## Cs2LiYCl6 (P4/mmm), P4/mmm order with 33% unlike pairs
r2SCAN results
mass per unit volume: 3.119 g/cm³
⟨dNN⟩: 2.781 angstrom
expt.: Cs2LiYCl6 (Fm-3m): density = 3.31 g/cm³

## Hf2ZrS6 (Immm)
PBE results
mass per unit volume: 5.856 g/cm³
⟨dNN⟩: 2.691 angstrom
cell length a: 4.412 angstrom
unit-cell edge length b: 6.232 angstrom
cell parameter along the c axis: 13.21 angstrom
⟨dNN⟩ (S site, 4-fold coordination): 2.699 angstrom

## Ba2RuSnO6 (P4/mmm)
SevenNet-l3i5 (machine-learned potential) results
min. optical phonon freq. at Γ (imag. as negative): 86.38 cm-1

## Cu5Co3 (Im-3m)
WC results
magnetization M: 0.49 Bohr magnetons per atom

## WCo2Ni2Si7 (R3m), ε_biax = +0.5% in the (0001) plane
SevenNet-l3i5 (machine-learned potential) results
mean atomic volume: 13.4 Å^3/atom

## W2CoNi (P4/mmm)
PBE results
remark: not the ground state
magnetization M: 0.17 Bohr magnetons per atom

## CaVS3 (P4mm), ferromagnetic
PBE results
ΔEf: -1.09 eV atom⁻¹

## willemite-II Si3N4, ε_biax = -0.5% in the (111) plane
HSE06@PBE results
theoretical direct band gap: 5.674 eV
expt.: unstrained Si3N4 (cubic spinel, Fd-3m): band gap = 4.8 eV (powder, soft X-ray absorption and emission spectroscopy)

## In5GaN6 (Pmm2), biaxially strained by +4.5% in the (001) plane, cell otherwise fixed
GFN1-xTB (tight binding) results
E_strained − E_unstrained: 33.30 meV atom⁻¹
direction-averaged in-plane stress σip (positive for tension): 6.532 GPa

## SnSi2Ge3 (Cm), Cm-ordered, unlike-pair fraction 50%
LDA results
mean atomic volume: 22.6 Å^3/atom

## Ba3HfSn2O9 (P4/mmm)
PBEsol results
theoretical direct band gap: 1.754 eV

## Sn2CO2 (I-4m2)
SevenNet-l3i5 (machine-learned potential) results
mean atomic volume: 15.4 Å^3/atom

## orthorhombic Ag2SO4 (Fddd), ε_biax = -1% in the (100) plane
mBJ results
average electron effective mass: 0.56 m0

## CsCdF2I (Pmmm), ε_biax = +0.5% in the (001) plane
PBE results
maximum first-shell bond length around fluorine: 2.311 angstrom
perpendicular strain ε⊥ along the (001) normal: -0.432 %

## PtSe2, sheet, strained +4.8% along both in-plane axes
PBEsol results
electron affinity: 4.58 eV

## ordered Sc0.5Al0.5N (P3m1), under 5 GPa pressure
PBEsol results
remark: doubtful
average electron effective mass: 0.77 m0

## LiCoTaO4 (P4322)
PBE+U results
cell length a: 6.148 angstrom
cell parameter along the c axis: 8.482 angstrom

## WFe2B3 (Cmcm)
PBE results
ΔEf: -0.30 eV atom⁻¹

## Fe2Ni2O (Cmmm), +1.5% [001] uniaxial strain, lateral dimensions fixed
PBE results
near-Fermi-level density of states (DOS, window half-width ≈ 0.2 eV): 0.653 states/eV per atom
DOS spin polarization near EF: -62.61 %
highest spin magnetic moment among all atomic sites: 2.956 μB

## Ti2ZrS6 (P-3m1)
PBE results
remark: doubtful: it includes the strain energy of another functional's geometry
ΔEf: -1.36 eV atom⁻¹

## Mn3Cu3ZnAl5 (P4mm)
PET-OMat-S (machine-learned potential) results
remark: without LO-TO splitting
highest-frequency Γ mode without LO–TO splitting: 321 cm-1

## Co4InBi (P-6m2), under 12 GPa pressure
PBEsol results
cell length a: 4.213 angstrom
cell parameter along the c axis: 5.079 angstrom
mass per unit volume: 11.90 g/cm³
⟨dNN⟩: 2.436 angstrom
maximum first-shell bond length around cobalt: 2.767 angstrom
volume change: -6.998 %

## SnSi2O6 (C2), biaxially strained by -2.25% in the (001) plane, cell otherwise fixed
PBEsol results
⟨dNN⟩: 1.661 angstrom
smallest first-neighbour distance of silicon: 1.622 angstrom
maximum first-shell bond length around silicon: 1.639 angstrom

## AlNbO4 (P-4m2)
r2SCAN results
remark: doubtful
average electron effective mass: 0.75 m0

## Zr3NbN4 (Cmmm), +3.38% shear strain between [001] and [010]
PET-MAD-S 1.6 (machine-learned potential) results
remark: without LO-TO splitting
highest-frequency Γ mode without LO–TO splitting: 506 cm-1

## WCrO6 (Pmm2)
PBEsol results
mass per unit volume: 5.173 g/cm³
⟨dNN⟩: 1.739 angstrom
cell length a: 3.652 angstrom
unit-cell edge length b: 7.196 angstrom
cell parameter along the c axis: 4.053 angstrom
⟨dNN⟩ (Cr site, 5-fold coordination): 1.764 angstrom

## ordered Ga0.75Al0.25As (Pm), ε_biax = -1% in the (001) plane
PBE results
theoretical direct band gap: 0.864 eV
expt.: Ga0.75Al0.25As (alloy, F-43m): band gap = 1.81 eV (film, 300 K, direct, reflectivity)

## Ba2Sb2O5 (P21/c), ε_biax = +2% in the (001) plane
r2SCAN results
E_strained − E_unstrained: 5.940 meV atom⁻¹
direction-averaged in-plane stress σip (positive for tension): 2.745 GPa

## C15 HfW2 (Fd-3m)
MACE-MPA-0 (machine-learned potential) results
mean atomic volume: 18.5 Å^3/atom
expt.: volume = 18.08 Å³/atom (diffraction)

## AlB7N8 (Fmm2), at 2 GPa
r2SCAN+D3(BJ) results
harmonic average of the effective mass of holes over crystal directions: 1.308 m0

## IrCoNiAl (F-43m)
PET-OMat-S (machine-learned potential) results
isotropic shear modulus μ (Hill approximation): 54.20 GPa
Hill-averaged Young's modulus: 149.1 GPa
C11: 213.6 GPa
C12: 193.3 GPa
C44: 135.8 GPa
VRH Poisson's ratio: 0.376

## HfZrTiSe6, sheet
PBE results
cell length a: 3.712 angstrom
unit-cell edge length b: 19.27 angstrom
⟨dNN⟩: 2.628 angstrom
thickness between the outermost atoms: 3.219 angstrom
smallest first-neighbour distance of hafnium: 2.659 angstrom
maximum first-shell bond length around hafnium: 2.698 angstrom